At the MEAM (force field) level, Fe3Co2Ni7 [C2] (+2% biaxial strain in the (001) plane, other dimensions held) shows an elastic strain energy of 12.18 meV/atom and a mean in-plane stress σ∥ (positive = tensile) of 8.184 GPa.

At the EAM (force field) level, intermetallic CoAg6 [R-3m] shows a bulk modulus B of 111 GPa.

At the AM05 level, Mn2AlGaGe2 (manganese aluminum gallium germanide) [Imma] (spin-restricted) (remark: doubtful: it includes the strain energy of another functional's geometry) shows a total energy relative to the ferromagnetically initialized calculation of 155.1 meV per Mn atom.

At the r²SCAN level, In4PAs2Sb [I-4] shows a theoretical smallest direct gap of 0.171 eV.

At the PET-OMAD-S (machine-learned potential) level, intermetallic Ca2AgPd3Al4 [P-4m2] shows a bulk modulus B of 86 GPa.

According to PBEsol, tetrabasic lead sulfate (Pb5SO8) has a min. S–1NN distance of 1.491 Å and a maximum first-shell S–neighbour separation r_max of 1.499 Å.

At the SevenNet-l3i5+D3(BJ) (machine-learned potential) level, Cu2NbVO6 (copper niobium vanadium oxide) [R3] (uniaxially strained by -1.5% along [0001]) shows a cell volume per atom of 10.6 Å³/atom.

At the HSE06 level, Fe2InGa3Se8 (iron indium gallium selenide) [C2] (antiferromagnetic order between adjacent (001) planes) shows a theoretical band gap Eg of 1.64 eV.

At the LDA level, C10H9BrClNO2 [P21] (under an applied pressure of 4 GPa) shows a theoretical smallest direct gap of 3.569 eV.

According to r²SCAN, Mg2FePtO6 (magnesium iron platinum oxide) [R-3] has a cell volume per atom of 10.4 Å³/atom.

According to HSE03, Cr2Te2BrI [Pmm2] (ferromagnetic order) has a maximum site-projected spin moment of 3.336 μ_B.

According to r²SCAN, Ni2CuSn [F-43m] has a cell volume per atom of 13.1 Å³/atom. Experiment gives Ni2CuSn (Fm-3m) a volume of 13.05 Å³/atom (diffraction).

According to WC, intermetallic CuAg3 [Pm-3m] has an average electron speed at the Fermi level of 9.723 10⁵ m/s.

According to r2SCAN+D3(BJ), Pt5SSe4Te5 [P3m1] (+0.5% biaxial strain in the (0001) plane) has an out-of-plane strain ε⊥ for the (0001) orientation of -0.745 %.

At the r²SCAN level, Ba3Ta2CrO9 (barium tantalum chromium oxide) [P-3m1] (uniaxially strained by -1% along [0001]) shows a lattice parameter a of 5.739 Å, a lattice parameter c of 6.951 Å, a crystal density of 8.122 g/cc, a nearest-neighbor distance averaged over all atoms of 2.169 Å, a min. Cr–1NN distance of 2.031 Å and a maximum first-shell Cr–neighbour separation r_max of 2.031 Å.

At the LDA level, Ba3MgTa2O9 (barium magnesium tantalum oxide) [P-3m1] shows a me* of 0.68 mₑ.

According to r²SCAN, Y4RuNi3 [I4/mmm] (+0.75% biaxial strain in the (001) plane) has a DOS within ~0.4 eV of EF of 0.603 states/eV per atom, an elastic strain energy of 1.021 meV/atom and a mean in-plane stress σ∥ (positive = tensile) of 1.229 GPa.

At the LDA level, intermetallic V6MoFe [P4/mmm] (remark: doubtful: it includes the strain energy of another functional's geometry) shows an E_f of -0.11 eV atom⁻¹.

According to PBEsol, Hf3PO [Cmcm] has a DOS within ~0.2 eV of EF of 0.535 states/eV per atom, a Voigt–Reuss–Hill shear modulus of 86.39 GPa, an isotropic Young's modulus in the Voigt–Reuss–Hill (VRH) scheme of 224.1 GPa, a Poisson's ratio from the Hill-averaged bulk and shear moduli of 0.297, a polycrystalline longitudinal sound velocity of 4.824 km/s and a vt (polycrystal) of 2.593 km/s.

According to HSE06, intermetallic TaNb6 [I4/mmm] ((001) biaxial strain, ε = +0.8%) has an elastic strain energy of 1.429 meV/atom and a mean in-plane stress σ∥ (positive = tensile) of 1.610 GPa.

According to HSE06, cubic RbPbCl3 has a cell volume per atom of 36.6 Å³/atom.

At the PBEsol level, CaC2 (calcium carbide) [P-1] (P-1 starting geometry (form 2)) shows a relative total energy (I4/mmm phase taken as zero) of 1.99 meV/atom.

At the r²SCAN level, In3CuO (indium copper oxide) [P4/mbm] shows a cell volume per atom of 19.4 Å³/atom.

According to mBEEF, RbPuCO5 [P63/mmc] has a magnetic moment of 0.38 μ_B/atom.

At the r2SCAN0 level, GaIn5As3Sb3 [Pmm2] (uniaxially strained by +1.2% along [100]) (remark: doubtful: the run may have ended in a false, metastable or unconverged electronic or spin state) shows a theoretical smallest direct gap of 0.262 eV.

According to PBEsol, CoP2 (cobalt phosphide) [Pa-3] has an E_f of -0.43 eV atom⁻¹.

According to r²SCAN, CuAl8 [I4/mmm] (+1% biaxial strain in the (001) plane) has a lattice parameter a of 8.464 Å, a lattice parameter c of 3.917 Å, a crystal density of 3.307 g/cc, a nearest-neighbor distance averaged over all atoms of 2.763 Å, a min. Cu–1NN distance of 2.759 Å and a maximum first-shell Cu–neighbour separation r_max of 2.789 Å.

According to vdW-DF2, CrV2S6 (chromium vanadium sulfide) [C2/m] (remark: doubtful) has a DOS within ~0.2 eV of EF of 0.471 states/eV per atom.

At the MGGAC level, LaYSi2O7 [C2/c] (C2 order with 33% unlike pairs) shows a me* of 0.62 mₑ.

According to WC, Ag3In2Sn3 [R-3m] has an E_f of 0.06 eV atom⁻¹.

At the PET-OMAD-S (machine-learned potential) level, Ga5AlN2As4 [Cm] (-1.5% uniaxial strain along [001]) shows a cell volume per atom of 18.1 Å³/atom.

At the LMBJ level, CdZn3O4 (cadmium zinc oxide) [P-4m2] ((001) biaxial strain, ε = -1.5%) shows a theoretical smallest direct gap of 2.067 eV. In the lab, CdZn3O4 (alloy, P63mc) shows a band gap of 2.46 eV (film, near-band-edge luminescence).